Simulation summary

Compound, Space group, Case, Theory, Remark, Result, measured
NaTaS3, R3m, at 2 GPa, GW (G₀W₀@PBE), -, calculated bandgap energy 1.16 eV, -
GaAlN2, P4/mmm, -1.6% biaxial strain in the (001) plane, PBE0@PBE, -, calculated bandgap energy 3.14 eV, -
zincblende CdSe, -, ε_biax = +2% in the (001) plane, MACE-MPA-0 (machine-learned potential), without LO-TO splitting, highest Γ-point phonon frequency 145 cm⁻¹, "unstrained CdSe (zincblende, F-43m): zone-centre TO phonon 169 cm⁻¹ (300 K)"
HfTiNi2Sn2, Pmn2_1, -, RPBE, -, calculated minimum direct energy gap 0.420 eV, -
TaMoS4, P-6m2, -, optB88-vdW, -, average DOS within approximately ±0.2 eV of the Fermi level 0.409 states/eV per atom, -
HfGe5N8, I-4, -, PBE, doubtful, hole effective mass (harmonic mean over directions) 1.106 m_e, -
TiW3, C2/m, -2% uniaxial deformation along [010], PBEsol, -, average DOS within approximately ±0.2 eV of the Fermi level 0.657 states/eV per atom; total energy per atom referenced to zero strain 5.526 meV atom⁻¹; tension-positive uniaxial stress -5.772 GPa, -
HfPtS4, P2/m, ε_biax = +1% in the (100) plane, PBE0@PBE, -, calculated minimum direct energy gap 2.461 eV, -
La4ZrSi2O12, R-3, ε_biax = -1.6% in the (0001) plane, HSE06@PBE, -, calculated bandgap energy 6.20 eV, -
In4PAs3, Pmm2, ε_biax = +1.2% in the (001) plane, PET-OMat-S (machine-learned potential), -, lowest optical phonon frequency at Γ (imaginary shown as negative) 51.23 cm⁻¹, -
ilmenite-type MnSnO3, -, +0.75% uniaxial deformation along [1-100], LDA, -, calculated bandgap energy 0.00 eV, -
In3GaP4, P-43m, -, HSE06@PBE, -, calculated minimum direct energy gap 1.557 eV, "In0.75Ga0.25P (P63mc): band gap 1.6 eV (nanostructure, 10 K, photoluminescence assigned to band-to-band emission)"